DFT results

| Formula | Symmetry | Case | Theory | Average volume per atom [Å³/atom] | experiment |
|---|---|---|---|---|---|
| zinc-blende ZnO | - | 9 GPa | CHGNet 0.3.0 (machine-learned potential) | 11.7 | ZnO (P63mc) at ambient pressure: volume = 11.80 Å³/atom (diffraction) |
| cubic ZnS | - | - | WC | 19.2 | volume = 19.09 Å³/atom (diffraction) |
| zinc-blende BP | F-43m | -3% uniaxial strain along [111] | revPBE | 11.5 | unstrained BP (F-43m): volume = 11.77 Å³/atom (diffraction) |
| CuAu-I ordered In0.5Ga0.5As | P-4m2 | - | DFT (PBE) | 26.6 | - |
| Ti2AlN MAX phase | - | - | DFT-LDA | 12.5 | - |
| Al1 H3 | R-3c | - | revPBE+D3(BJ) | 7.6 | Al1 H3 (Pnnm): volume = 9.52 Å³/atom (293 K, diffraction) |
| gamma-TiCu | P4/nmm | 1.5 GPa | DFT (r2SCAN) | 14.0 | TiCu (P4/nmm) at ambient pressure: volume = 14.22 Å³/atom (diffraction) |
| GaBNP | P3m1 | +3.6% biaxial strain in the (0001) plane | MACE-MPA-0+D3(BJ) (machine-learned potential) | 12.4 | - |
| Ag1 Cu2 Ir1 | P3m1 | - | DFT (r2SCAN) | 13.8 | - |
| H4 Lu1 Ti1 | P4/mmm | - | PET-OMAD-S (machine-learned potential) | 8.4 | - |
| ordered Sn0.25Si0.75 | P3m1 | biaxially strained by -2% in the (0001) plane | DFT (PBEsol) | 22.5 | - |
| rhombohedral LaAlO3 | R-3c | 9 GPa | PET-OMAD-S (machine-learned potential) | 10.5 | LaAlO3 (R-3c) at ambient pressure: volume = 11.05 Å³/atom (diffraction) |